Calculated properties

crystal	symmetry	case	functional	remark	result	experimental value
CoCuIrTi	F-43m, #216	-	HSE06	-	mean density of states in a window of roughly ±0.2 eV centred on E_F 0.622 states/eV per atom; highest spin moment of any atom 1.724 μB	-
C4H6N6Se3	C2/c	-	rVV10	-	compression modulus 18 GPa	-
Au2I4KTl	I222, #23	-	PBEsol	-	average volume per atom 36.3 Å^3/atom	-
O4PbSr3	Pm-3m, #221	-	PBEsol	-	compression modulus 96 GPa	-
Ba2PbTe3	P-3m1	-	PBEsol	-	compression modulus 36 GPa	-
BeNiS4Zn2	I-42m, #121	-	PET-OMat-S (machine-learned potential)	-	C44 39.38 GPa; Poisson's ratio (Voigt–Reuss–Hill average) 0.333; polycrystalline longitudinal elastic wave velocity v_l 5.307 km s⁻¹; speed of sound (shear waves, polycrystal) 2.658 km s⁻¹; elastic Debye temperature θ_D 338.6 K	-
GeMo2Nb4Si3Zr2	C2, #5	-	r2SCAN	-	avg. NN distance at the Nb site (15 neighbors) 3.058 angstrom	-
ZnS	P3m1	at 4 GPa	PBEsol	-	lowest optical-branch frequency at the BZ center (negative for an imaginary mode) 12.66 cm-1	-
Ag2AlGaSe4	I-4	-	PET-OMAD-S (machine-learned potential)	-	ΔH_f -0.49 eV atom⁻¹	-
GeIr	Pnma, #62	at 12 gigapascals	rSCAN	-	calculated E_gap 0.00 eV	GeIr (Pnma) at ambient pressure: band gap = 0 eV (a metal, no gap)
rock salt CsH	Fm-3m, #225	-	GW (G0W0 from PBE)	-	calculated E_gap 4.22 eV	band gap = 4.4 eV (at zero pressure)
KSbSeTe	R3m, #160	-	rVV10	-	average volume per atom 33.3 Å^3/atom	-
GeNi4TiZn2	Immm, #71	-	optB88-vdW	doubtful: it includes the strain energy of another functional's geometry	ΔH_f -0.30 eV atom⁻¹	-
Ba3O9SrTa2	P-3m1, #164	-	MS1	-	average volume per atom 15.9 Å^3/atom	Ba3O9SrTa2 (P63/mmc): volume = 16.34 Å³/atom (diffraction)
Mo3Se6TaTe2	Cm, #8	under uniaxial strain of +1% in the [100] direction	r2SCAN+D3(BJ)	-	largest Mo–ligand distance in the first coordination shell 2.728 angstrom; average lateral strain -0.098 %	-
Al4HfIr5	P4/mmm, #123	under uniaxial strain of +0.75% in the [001] direction	HSE06	-	calculated E_gap 0.00 eV	-
Cu2SiSe2S	Cmc21	-	vdW-DF2	-	average volume per atom 22.1 Å^3/atom	-
C2F2O4Xe	C2/m, #12	at 0.5 gigapascals	rVV10	doubtful	orientationally averaged effective hole mass (harmonic average) 4.330 m₀	-
Cd6S2Se3Te	Cm, #8	(001) biaxial strain, ε = -1.6%	GW (G0W0 from r2SCAN)	-	calculated E_gap 1.26 eV	-
CuMn2Ni2Pd	I4/mmm, #139	67% unlike-species pairs, I4/mmm ordering	r2SCAN	-	ΔH_f -0.23 eV atom⁻¹	-
Co6FeMn	Cmmm, #65	-	LDA	-	mean density of states in a window of roughly ±0.2 eV centred on E_F 1.917 states/eV per atom; highest spin moment of any atom 0.001 μB	-
BCaCo3Cu	P6/mmm, #191	(0001) biaxial strain, ε = +0.75%	PBEsol+DMFT	-	long-time d-shell moment in the paramagnet (maximum over sites) 0.526 μB; maximum instantaneous local moment of a d shell 1.461 μB; effective mass enhancement 1.977	-
CoPSe	P21/c, #14	(100) biaxial strain, ε = +2.4%	r2SCAN	-	direction-averaged in-plane stress σ_ip (positive for tension) 7.710 GPa	-
NaO2Sc	R-3m, #166	-	SevenNet-l3i5 (machine-learned potential)	-	ΔH_f -2.61 eV atom⁻¹	-